DFT results

Crystal; Symmetry; System; Theory; Remark; Result; lab value
wurtzite indium nitride; P6_3mc, #186; -; PBE; -; "Hill shear modulus 52.02 GPa; Young's modulus (Voigt–Reuss–Hill average) 136.4 GPa; elastic constant C11 196.6 GPa; elastic constant C12 92.20 GPa; elastic constant C13 75.08 GPa; elastic constant C33 204.5 GPa"; "C12 104 GPa (298 K); InN (P63mc): C11 225 GPa (film, grazing-incidence inelastic x-ray scattering), C13 108 GPa (film, grazing-incidence inelastic x-ray scattering), C33 265 GPa (film, grazing-incidence inelastic x-ray scattering)"
GaBNP; P3m1, #156; -; GW (G0W0@PBE); -; calculated band-gap energy 1.41 eV; -
VCuRbN2; P-4m2, #115; -; RPBE; -; net magnetization 0.20 Bohr magnetons per atom; -
Pd2CoSi6; I4/mmm, #139; -; PBE; -; cell volume per atom 15.0 Å³ per atom; -
tin disulfide; -; 2D slab; PBEsol; -; "lattice parameter along the a axis 3.646 Å; average nearest-neighbor distance 2.570 Å; thickness d from the bottommost to the topmost atom 2.948 Å"; -
LaSi2NbO8; I-4m2, #119; -; PBEsol; -; calculated minimum direct band gap 2.263 eV; -
delta-molybdenum mononitride; P6_3mc, #186; uniaxial strain ∥ [0001]: +1.5%; MACE-MPA-0 (machine-learned potential); doubtful; "strain-induced change in total energy 4.553 meV per atom; stress along the uniaxial loading direction (positive for tension) 10.12 GPa"; -
brookite titanium dioxide; Pbca, #61; -; r²SCAN; -; calculated minimum direct band gap 2.717 eV; band gap 3.14 eV (brookite)
La2RuBiO6; R3, #146; -; SevenNet-0 (machine-learned potential); -; cell volume per atom 15.3 Å³ per atom; -
Ta2MoSi6; C222; -; SCAN; -; density of states within about 0.2 eV of the Fermi energy 0.295 states/eV per atom; -
Zn3YC2; P6/mmm, #191; -; r2SCAN+rVV10; -; cell volume per atom 12.7 Å³ per atom; -
In3Ag3Au2; Pmm2, #25; uniaxial strain ∥ [100]: -3%; MACE-MPA-0 (machine-learned potential); -; cell volume per atom 20.0 Å³ per atom; -
Mg6CdZnO8; P2/m; +0.5% biaxial strain in the (010) plane; GLLB-SC; -; calculated band-gap energy 4.99 eV; -
Ga2Ba; P4/nmm, #129; -; r²SCAN; without LO-TO splitting; top zone-centre optical mode 174 1/cm; -
ZrSSe; -; 2D slab; r²SCAN; doubtful; VBM depth below vacuum 6.20 eV; -
Mo3ReS7Se; P3m1; +2% biaxial strain in the (0001) plane; LDA; doubtful; "density of states within about 0.4 eV of the Fermi energy 0.273 states/eV per atom; electron spin polarization in an energy window around E_F 10.35 %"; -
molybdenum monoarsenide; I4_1md, #109; +1% equibiaxial strain in (001), other strain components zero; PBE; -; "density of states within about 0.2 eV of the Fermi energy 0.715 states/eV per atom; average Fermi velocity 3.396 10⁵ m/s"; -
aluminum phosphide; Pa-3, #205; -; PBE; -; calculated band-gap energy 1.07 eV; AlP (zincblende, F-43m): band gap 2.42 eV (300 K, indirect)
FeMg2SrH8; P-3m1, #164; -; PBE; -; "lattice parameter along the a axis 4.491 Å; lattice parameter c 6.577 Å; crystal density 2.893 g/cc; average nearest-neighbor distance 1.778 Å"; a = 4.517, c = 6.581 Å (powder X-ray diffraction)
VTaO4; P-42_1m, #113; -; PET-OMat-S (machine-learned potential); -; "elastic constant C44 69.87 GPa; VRH Poisson's ratio 0.317; aggregate compressional wave velocity V_P 6.764 km s⁻¹; speed of sound (shear waves, polycrystal) 3.498 km s⁻¹; Θ_D (elastic) 516.2 K"; -
gallium arsenide; F-43m, #216; in the GaP lattice; PW91; doubtful; static ε_r 13.7; unstrained GaAs (zincblende, F-43m): static permittivity 12.5 (300 K)
kotulskite (PdTe); P63/mmc; -; PBEsol; -; cell volume per atom 21.0 Å³ per atom; volume 21.17 Å³/atom (diffraction)
CoCuCs2F6; Fm-3m, #225; -; TPSS; -; net magnetization 0.37 Bohr magnetons per atom; -
Al2GaInO6; Cm, #8; -; LDA; doubtful; hole effective mass (harmonic mean over directions) 1.300 m₀; -